Computed values

At the PET-MAD-S 1.6+D3(BJ) (machine-learned potential) level, Mg4Cd2S3Se3 [P3m1] shows a compression modulus of 55 GPa.

According to PBEsol, SnBaLi2STeSe2 [Cm] has a formation energy from the elements of -1.12 eV per atom.

According to SCAN, cubic antiperovskite Sr3SiO [Pm-3m] (remark: doubtful: the gap is so narrow that the bands may be crossed or inverted) has a theoretical band gap E_g of 0.05 eV. Experiment gives Sr3SiO (Pnma) a band gap of 0.84 eV (powder, diffuse reflectance).

At the PBEsol level, the Mg-Ni-Ag compound Mg6Ni2Ag [P-3m1] shows a volume per atom of 17.0 Å3/atom.

At the r2SCAN level, GeSn6C [R3m] (at 4 GPa) shows a density of states N(E) averaged over approximately E_F ± 0.2 eV of 0.299 states/eV per atom.

At the rev-vdW-DF2 level, indium aluminum chloride (InAlCl6) [C2] shows a frequency of the lowest Γ-point optical mode (negative values denote imaginary frequencies) of 78.66 cm^-1, an optical absorption threshold at 10 per micron of 3.940 eV, an optical reflectivity at a wavelength of 589 nm of 11.34 %, a refractive index n (λ = 589 nm) of 2.016, an extinction coefficient at 589 nm of 0.000 and a refractive index n (λ = 193 nm) of 2.237.

According to HSE06, the Nb-Au compound NbAu2 [P6/mmm] (under biaxial strain of -3% in the (11-20) plane) (remark: doubtful) has an average electron speed at the Fermi level of 8.702 10⁵ m/s.

At the rVV10 level, C7H9NO2S [P1] (remark: doubtful: the cell isn't fully relaxed) shows a m_e* of 1.87 m0.